Calculated properties

Within HSE06 hybrid DFT, perovskite LaInO₃ is found to have a theoretical density of 7.150 g/cm3, a mean nearest-neighbour distance of 2.206 Å, an a-axis lattice constant of 5.944 Å, a b lattice parameter of 8.250 Å, a unit-cell parameter c of 5.716 Å and an average distance from La to its 8 nearest neighbors of 2.622 Å. As measured, LaInO3 (Pnma) has a = 5.92, b = 8.2, c = 5.71 Å (polycrystal, 95% dense, powder X-ray diffraction, on the paper's own axes).